First-principles data

SnO2 (tin dioxide) (P3_121), at 5 GPa | DFT-PBE | volume: 14 Å³ per atom; vs measured: SnO2 (P42/mnm) at ambient pressure: volume 11.92 Å³/atom (diffraction)
ordered Zn0.5Hg0.5S (P3m1) | optB88-vdW | calculated band gap: 0.4 eV
Rb2ScTa2O8 (P4/mmm) | DFT-PBE | formation energy: -2.3 eV per atom
RbMoIn2F6 (Fm-3m) | rev-vdW-DF2 | magnetic moment: 0.3 μB per atom
Zn3SeTe2 (P3m1), +1% biaxial strain in the (0001) plane | Stillinger-Weber (force field) | energy relative to the unstrained cell: 2.008 meV/atom | mean in-plane stress, positive in tension: 1.171 GPa
ordered In0.5Ga0.5AlO3 (Cm), +0.5% uniaxial strain along [100] | DFT-PBE | electron effective mass: 0.30 electron masses
ordered MgS0.5Se0.5 (R3m) | DFT-PBEsol | hole mass (harmonic mean over directions): 0.639 m_e
B1 magnesium oxide | DFT-r2SCAN | calculated band gap: 5.7 eV; vs measured: band gap 7.8 eV (rock-salt, approximate)
CaPbAl4Se8 (P422) | PET-MAD-S 1.6 (machine-learned potential) | shear modulus (Hill average): 20.47 GPa | Young's modulus (Hill average): 51.89 GPa | elastic constant C11: 50.93 GPa | elastic constant C12: 29.09 GPa | elastic constant C13: 19.82 GPa | elastic constant C33: 105.0 GPa
trigonal Te (P3121), +2% biaxial strain in the (0001) plane | PBE+D3+SOC (remark: without LO-TO splitting) | highest zone-center phonon: 131 cm⁻¹; vs measured: unstrained Te (crystalline tellurium, P3121): highest zone-centre phonon 142 cm⁻¹ (Raman scattering)
GeSiO4 (P321), +2% biaxial strain in the (0001) plane, other dimensions held | DFT-r2SCAN | calculated band gap: 4.5 eV
W3Co3C (Fd-3m) | DFT-PBE | formation energy: 0.0 eV per atom
LiScVS4 (P2/m) | DFT-PBEsol | volume: 18 Å³ per atom
ordered NiGe0.5Si0.5 (Pmn2_1) | MS2 | density of states within about 0.2 eV of the Fermi level: 0.276 states/eV per atom
In5Al2N7 (C2), +1.6% biaxial strain in the (001) plane | DFT-PBEsol | longest distance from In to its first shell of neighbours: 2.195 Å | strain normal to the (001) plane: -1.674 %
TaMoSTe3 (P3m1), -1.2% uniaxial strain along [1-100] | rev-vdW-DF2 | lattice constant a: 3.481 Å | lattice constant c: 13.64 Å | density: 7.961 g/cm³ | mean distance to the nearest neighbour: 2.650 Å | shortest distance from S to its first shell of neighbours: 2.469 Å | longest distance from S to its first shell of neighbours: 2.483 Å
diamond (carbon) | DFT-PBE | lattice constant a: 3.572 Å | density: 3.501 g/cm³ | mean distance to the nearest neighbour: 1.547 Å; vs measured: a = 3.567 Å (diamond, 298 K, natural specimen, X-ray diffraction), density 3.52 g/cm³ (diamond, CVD)
Zn (zinc) (R-3m) | PET-MAD-S 1.6 (machine-learned potential) (remark: doubtful: it relaxed to a cell whose proportions differ from the given one's by over 8%) | volume: 14 Å³ per atom; vs measured: Zn (P63/mmc): volume 15.21 Å³/atom (diffraction)
BaMo6S8 (R-3), -0.8% biaxial strain in the (0001) plane | DFT-PBEsol (remark: doubtful) | density of states within about 0.4 eV of the Fermi level: 0.468 states/eV per atom
K2MnO3 (Cmcm) | PBE+U | magnetic moment: 0.0 μB per atom
ordered Zn0.5Cd0.5O (Cm), -1% biaxial strain in the (010) plane | DFT-PBE | longest distance from Zn to its first shell of neighbours: 2.043 Å | strain normal to the (010) plane: 1.227 %
LaYAl2O6 (R32), +2.4% biaxial strain in the (0001) plane | DFT-PBEsol | lattice constant a: 5.437 Å | lattice constant c: 12.71 Å | density: 5.786 g/cm³ | mean distance to the nearest neighbour: 2.011 Å | shortest distance from La to its first shell of neighbours: 2.416 Å | longest distance from La to its first shell of neighbours: 2.416 Å
YAlO3 (yttrium orthoaluminate) (I4/mcm) | MACE-MPA-0 (machine-learned potential) | energy relative to the Pm-3m structure: -70.09 meV/atom
Nb5C2N3 (R-3m) | DFT-PBE | lattice constant a: 3.138 Å | lattice constant c: 38.82 Å | density: 7.982 g/cm³ | mean distance to the nearest neighbour: 2.206 Å | shortest distance from C to its first shell of neighbours: 2.186 Å | longest distance from C to its first shell of neighbours: 2.190 Å